Computed values

crystal & space group & system & functional & computed band-gap energy [eV] & expt. \\
\hline
Ba$_{2}$PtNiS$_{6}$ & Fm-3m, #225 & at a pressure of 2 GPa & TM & 0.0 & - \\
Cs$_{2}$AgCoCl$_{6}$ & P-3m1, #164 & same cell size and shape as Rb$_{2}$AgCoCl$_{6}$ & HSE06 & 2.4 & - \\
B2 CaCd & Pm-3m, #221 & - & LDA & 0.0 & - \\
Sr$_{2}$MnGe$_{2}$OS$_{6}$ & P-42$_{1}$m, #113 & spin polarization neglected & r²SCAN+rVV10 & 0.0 & Sr2MnGe2OS6 (P-421m): band gap 3.2 eV (powder, diffuse reflectance) \\
B1 yttrium nitride & - & sheared by +1.12% between the [001] and [110] axes & DSH & 1.2 & unstrained YN (Fm-3m): band gap 1.5 eV \\
CeSc2In3 & P4/mmm & - & HISS & 0.0 & - \\
copper germanide (Cu$_{3}$Ge) & P6$_{3}$/mmc, #194 & - & LDA & 0.0 & - \\
theta-alumina & - & sheared by +1.12% between the [100] and [010] axes & mBJ & 6.6 & unstrained Al2O3 (θ, C2/m): band gap 7.4 eV \\
GeBr$_{3}$ & R-3, #148 & same cell size and shape as GeI$_{3}$ & HSE06+D3 & 3.9 & - \\
Ca$_{4}$Ir$_{2}$Co$_{2}$AlGa & C2, #5 & - & HISS & 0.0 & - \\
PtPd$_{2}$Cu$_{6}$ & C2/m, #12 & - & r2SCAN & 0.0 & - \\
PuB6 & P4/mmm & - & HSE06 & 0.0 & - \\
Na$_{2}$AgPS$_{4}$ & I-4, #82 & same cell size and shape as Na$_{2}$AgAsS$_{4}$ & HSE06 & 2.8 & - \\
MgPb$_{4}$SSe$_{4}$ & I4/m, #87 & (001) biaxial strain, ε = -0.5% & HSE06 & 1.3 & - \\
BaCoZnAl & R3m, #160 & ε$_{biax}$ = +4.5% in the (11-20) plane, all other strains zero & OFR2 & 0.0 & - \\
Zr$_{3}$Nb$_{3}$Ir$_{2}$ & Pmm2, #25 & sheared by +3.38% between the [100] and [001] axes & r2SCAN & 0.0 & - \\
GaB$_{4}$Sb$_{3}$P$_{2}$ & R3m, #160 & - & PBEsol & 0.0 & - \\
cadmium manganite (CdMn$_{2}$O$_{4}$) & Imma, #74 & - & HSE06 & 1.6 & - \\
Sn$_{6}$BiAs & R3m, #160 & - & HSE06 & 0.0 & - \\
MgCdC2N4 & R-3m & on the lattice of MgZnC2N4 & HSE06 & 4.3 & - \\
Cu$_{3}$InSe$_{6}$ & Cmmm, #65 & - & HSE06 & 0.0 & - \\
KCaTa$_{2}$O$_{6}$ & Cmmm, #65 & - & HSEsol & 0.0 & - \\
Au$_{3}$Cu$_{2}$ & P-3m1, #164 & [11-20] axis strained uniaxially by +2.4% & PBEsol & 0.0 & - \\
Mg$_{4}$SnSe$_{5}$ & R-3m, #166 & - & r²SCAN0 & 2.3 & - \\
Hf$_{4}$Mo & Fmmm, #69 & - & rev-vdW-DF2 & 0.0 & - \\
Cu$_{3}$AsS$_{3}$Se & Cm, #8 & (010) biaxial strain, ε = -2.25% & r2SCAN & 0.0 & - \\
N-Nb2O5 & C2/m & - & HSE06 & 3.2 & Nb2O5 (amorphous): band gap 3.4 eV \\
CaCoSn$_{2}$ & P4/nmm, #129 & at a pressure of 6 GPa & HSE06 & 0.0 & - \\
CuAg3Zn2Si2S8 & P1 & +2% uniaxial strain along [010] & r2SCAN & 1.7 & - \\
SrAu$_{4}$Sb$_{4}$ & I4/m, #87 & - & SOGGA & 0.0 & - \\
Ru2IrCo3Ni2 & Pmmm & - & r²SCAN+rVV10 & 0.0 & - \\
CH$_{8}$N$_{4}$O$_{4}$Te & P-1, #2 & - & HSEsol & 4.3 & - \\